Calculated properties

| Compound | Symmetry | Case | expt. | Functional | Remark | Result |
|---|---|---|---|---|---|---|
| NbTa2N3 | Pmm2, No. 25 | neutral missing tantalum atom (V_Ta) (site 3 of 3), 24-atom cell, chemical potentials of the pure elements | - | DFT (PBE) | doubtful: it includes the strain energy of another functional's geometry | formation energy E_f 4.89 eV |
| AgBiS2 | R-3m | - | - | DFT-LDA | - | computed E_g (direct) 0.955 eV |
| BiSb3Se3Te3 | Cm, No. 8 | (010) facet, film 8.3 angstroms in thickness | - | r2SCAN meta-GGA | - | computed E_g (direct) 1.261 eV |
| β-Ge3N4 | P63/m | neutral N vacancy (site 2 of 2), 28-atom cell, Ge-rich | - | SevenNet-l3i5 (machine-learned potential) | - | formation energy E_f 1.93 eV |
| Sn2GeSiO8 | Pmmm, No. 47 | indium incorporated on the tin sublattice (In_Sn) (site 2 of 2), 1 out of 8 | - | DFT (PBE) | doubtful | energy of substitution 1.72 eV |
| Bi2SrO6 | P-31m, No. 162 | - | volume = 15.77 Å³/atom (diffraction) | DFT (PBEsol) | - | atomic volume 16.0 Å^3/atom |
| Sb | - | (0001)-oriented film, ca. 11 Å thick, outermost antimony exchanged for tin | - | DFT (PBEsol) | - | computed band gap 0.00 eV |
| AlIn2As3 | P3m1, No. 156 | (11-20) facet, film 8.4 angstroms in thickness | - | HSE06@PBE | - | computed E_g (direct) 1.745 eV |